Computed values

| Crystal | Symmetry | System | experiment | Theory | Average volume per atom [A^3/atom] |
|---|---|---|---|---|---|
| PbZrO3 | Amm2 | +1.5% uniaxial strain along [010] | unstrained PbZrO3 (Amm2): volume = 14.36 Å³/atom (diffraction) | PET-OMat-S (machine-learned potential) | 15 |
| CrMoN₂ | P3m1 | uniaxially strained by -2% along [11̄00] | - | PET-OMat-S (machine-learned potential) | 9 |
| Ta6PtPd | P4/mmm | - | - | PBE | 17 |
| MgCd3Zn2S6 | P3m1 | - | - | PET-OMat-S (machine-learned potential) | 24 |
| InPO₄ | Cmmm | - | InPO4 (Cmcm): volume = 11.75 Å³/atom (diffraction) | MACE-MPA-0 (machine-learned potential) | 10 |
| Pb₂ZrTiO₆ | P4/mmm | at 5 gigapascals | - | LDA | 13 |
| Hf₃Nb₃C₅ | Cm | -3% (100) biaxial strain | - | MACE-MPA-0 (machine-learned potential) | 12 |
| Ru3RhN | Pm-3m | - | - | PET-OMat-S (machine-learned potential) | 13 |
| theta-Al2Cu | I4/mcm | - | volume = 14.96 Å³/atom (diffraction) | EAM (force field) | 15 |
| La₂Tl | P6₃/mmc | - | - | PBEsol | 31 |
| InN | - | - | volume = 15.39 Å³/atom (diffraction) | r2SCAN | 16 |
| SnO₂ | C2 | - | SnO2 (P42/mnm): volume = 11.92 Å³/atom (diffraction) | PBEsol | 27 |